Calculated properties

Compound	Symmetry	Case	Theory	Remark	Result	experiment
BaAl2Si2	I4/mmm	-	DFT-PBEsol	-	volume 21.2 Å³/atom	BaAl2Si2 (Pnma): volume = 23.12 Å³/atom (10 K, diffraction)
WNb₅C₃	P3m1	vanadium substituting for tungsten, on 1 of 4 sublattice sites	BEEF-vdW	-	density of states within about 0.4 eV of the Fermi level 0.464 states/eV per atom	-
Y₂C₃N₆	R3̄c	titanium substituting for yttrium, on 1 of 8 sublattice sites	hybrid DFT (HSE06)	doubtful: it includes the strain energy of another functional's geometry	substitution energy 2.44 eV	-
AgCu₁₇Au₁₈	R3m	-	DFT-PBEsol	-	density of states within about 0.4 eV of the Fermi level 0.313 states/eV per atom	-